defect chalcopyrite ZnGa2Te4 (I-4): calculated and measured properties

### Band gap
| source | value | notes |
|---|---|---|
| SCAN | 1.18 eV | calculated |
| r2SCAN+rVV10 | 1.38 eV | calculated |
| PBE | 1.01 eV | calculated |
| LDA | 0.84 eV | calculated |
| HSE06 | 1.80 eV | calculated |
| HSE06@PBE | 1.58 eV | calculated |
| B3LYP | 2.08 eV | calculated |
| an optimally tuned hybrid with spin-orbit coupling | 1.70 eV | calculated |
| PBEsol | 0.93 eV | calculated |
| r2SCAN+D3(BJ) | 1.42 eV | calculated |
| GW (G0W0@r2SCAN) | 2.08 eV | calculated |
| QSGW | 2.34 eV | calculated |
| TASK | 2.02 eV | calculated |
| r2SCAN | 1.49 eV | calculated |
| lab | 1.35 eV | defect chalcopyrite, 298 K, structure assignment uncertain |

### Density
| source | value | notes |
|---|---|---|
| r2SCAN | 5.51 g/cm³ | calculated |
| HSE06 | 5.48 g/cm³ | calculated |
| HSEsol | 5.72 g/cm³ | calculated |
| PBE | 5.369 g/cm³ | calculated |
| r2SCAN+rVV10 | 5.64 g/cm³ | calculated |
| PBEsol | 5.734 g/cm³ | calculated |
| r2SCANh | 5.53 g/cm³ | calculated |
| HSE06+D3 | 5.88 g/cm³ | calculated |
| lab | 5.67 g/cm³ | defect chalcopyrite, structure uncertain |
| lab | 5.5 g/cm³ | - |

### Lattice constant c
| source | value | notes |
|---|---|---|
| PBE | 12.02 Å | calculated |
| PBEsol | 11.78 Å | calculated |
| r2SCAN | 11.89 Å | calculated |
| lab | 11.87 Å | defect chalcopyrite, 298 K, structure type marked uncertain |
| lab | 11.859 Å | X-ray powder diffraction |
| lab | 11.8 Å | - |

### Lattice constant a
| source | value | notes |
|---|---|---|
| PBEsol | 5.93 Å | calculated |
| PBE | 6.066 Å | calculated |
| r2SCAN | 6.015 Å | calculated |
| lab | 5.937 Å | defect chalcopyrite, 298 K, structure uncertain |
| lab | 5.93 Å | - |